- TeO2 (No. 92): HSE volume 17.8 Å³/atom; vs experiment: TeO2 (P212121): volume = 15.23 Å³/atom (diffraction)
- HfTiSn2O6 (No. 146): r²SCAN volume 17.0 Å³/atom